Formula  Symmetry  System  Theory  Theoretical energy gap [eV]  measured
KMgP  P4/nmm  -  HSE  2.62  -
HgGa2Te4  I-4  in the unit cell of HgIn2Te4  GGA-PBE  0.48  -
zinc-blende AlAs  F-43m  ε_[001] = +1.6%, uniaxial  GW (G0W0 from PBE)  1.95  unstrained AlAs (cubic, F-43m): band gap 2.16 eV (indirect)
cubic BaF2  Fm-3m  -3% biaxial strain in the (111) plane  B3LYP  9.21  unstrained BaF2 (Fm-3m): band gap 10.5 eV
AlB2-type TaB2  P6/mmm  -  WC  0.00  band gap 0 eV (metallic, no gap)
InB3N4  P-43m  ε_biax = +1.5% in the (001) plane, all other strains zero  GW (G0W0 from PBE)  4.35  -
perovskite-type LuRh3B  -  in the unit cell of ScRh3B  GGA-PBE  0.00  -
B1 KBr  -  -  GW (G0W0 from PBE)  7.11  optical gap 6.7 eV (lowest absorption peak)
CaCu5-type LaCu5  -  -  DFT-LDA  0.00  band gap 0 eV (Haucke compound, a metal, no gap)
KLaTe2  R-3m  -  GW (G0W0 from PBEsol)  2.47  -
GaBPSb  P3m1  uniaxially strained by -4.5% along [0001], zero transverse strain  AM05  0.55  -
BeHfSi  P63/mmc  -  DFT-LDA  0.00  -